Simulation summary

## diamond cubic Si
RPBE results
V/N: 20.8 Å^3/atom
experimental value: volume 20.02 Å³/atom (diffraction)

## L12 HfRh<sub>3</sub>
vdW-DF3-opt2 results
V/N: 15.0 Å^3/atom
experimental value: volume 14.96 Å³/atom (diffraction)

## Cs2AgF4 in Cmce
DFT (PBEsol) results
V/N: 20.7 Å^3/atom
experimental value: Cs2AgF4 (I4/mmm): volume 21.27 Å³/atom (diffraction)

## LiFePO4 in Pnma
BLYP results
V/N: 11.0 Å^3/atom
experimental value: volume 10.41 Å³/atom (293 K, diffraction)

## silver vanadium oxide Ag<sub>3</sub>VO<sub>4</sub> in No. 15
r2SCAN meta-GGA results
V/N: 14.4 Å^3/atom
experimental value: volume 14.55 Å³/atom (153 K, diffraction)

## cubic Laves phase MgCu<sub>2</sub>
r2SCAN0 results
V/N: 14.4 Å^3/atom
experimental value: volume 14.42 Å³/atom (diffraction)

## LaCuOTe in P4/nmm
BEEF-vdW results
V/N: 21.1 Å^3/atom

## bismuth niobium oxide BiNbO<sub>4</sub> in No. 52
HSE06 hybrid DFT results
V/N: 14.0 Å^3/atom
experimental value: volume 13.83 Å³/atom (diffraction)

## B11 ZrAg in No. 129
r2SCAN meta-GGA results
V/N: 20.0 Å^3/atom
experimental value: volume 19.85 Å³/atom (diffraction)

## holmium nitride HoN in No. 225
PBE0 results
V/N: 14.3 Å^3/atom
experimental value: volume 14.44 Å³/atom (diffraction)

## Dy<sub>4</sub>GaSbS<sub>9</sub> in No. 41
DFT-LDA results
V/N: 20.4 Å^3/atom
experimental value: volume 21.73 Å³/atom (293 K, diffraction)

## Tl2Hg3Te4 in C2/c
r2SCANh results
V/N: 34.1 Å^3/atom
experimental value: volume 31.42 Å³/atom (293 K, diffraction)

## WOF<sub>4</sub> in No. 2
BLYP results
remark: it relaxed far from the starting structure
V/N: 66.1 Å^3/atom
experimental value: WOF4 (C2/m): volume 14.86 Å³/atom (diffraction)

## lutetium cobalt boride LuCo<sub>3</sub>B<sub>2</sub> in No. 191
vdW-DF2 results
V/N: 11.3 Å^3/atom
experimental value: volume 10.77 Å³/atom (diffraction)

## iron iodide FeI<sub>2</sub> in No. 164
optB88-vdW results
V/N: 31.0 Å^3/atom

## orthorhombic Cu<sub>2</sub>CdGeS<sub>4</sub>
vdW-DF2 results
V/N: 22.4 Å^3/atom
experimental value: volume 19.85 Å³/atom (diffraction)

## rock-salt ZrC in No. 225
PBEsol, at 300 K with vibrations, on the crystal relaxed again in that results
V/N: 12.8 Å^3/atom
experimental value: volume 12.98 Å³/atom (298 K, diffraction)

## sodium indium oxide NaInO<sub>2</sub> in No. 166
HSEsol results
V/N: 12.1 Å^3/atom

## scheelite-type CaMoO<sub>4</sub> in No. 88
optB86b-vdW results
V/N: 12.9 Å^3/atom
experimental value: volume 12.98 Å³/atom (diffraction)

## beta-K2SO4-type Tl<sub>2</sub>SeO<sub>4</sub>
B3LYP results
remark: it relaxed far from the starting structure
V/N: 21.4 Å^3/atom
experimental value: volume 18.84 Å³/atom (291 K, diffraction)

## sphalerite-type CdTe
HSE06 hybrid DFT results
V/N: 35.5 Å^3/atom
experimental value: volume 34.01 Å³/atom (diffraction)

## beta-MnS in F-43m
r2SCANh results
V/N: 21.8 Å^3/atom
experimental value: volume 21.95 Å³/atom (diffraction)

## A15 Ti<sub>3</sub>Au
PBE0 results
V/N: 16.5 Å^3/atom
experimental value: volume 16.54 Å³/atom (diffraction)

## B2 TiOs in Pm-3m
PET-OMat (a learned potential that was trained on PBE), at its own relaxed structure and not DFT's results
V/N: 14.8 Å^3/atom
experimental value: volume 14.47 Å³/atom (diffraction)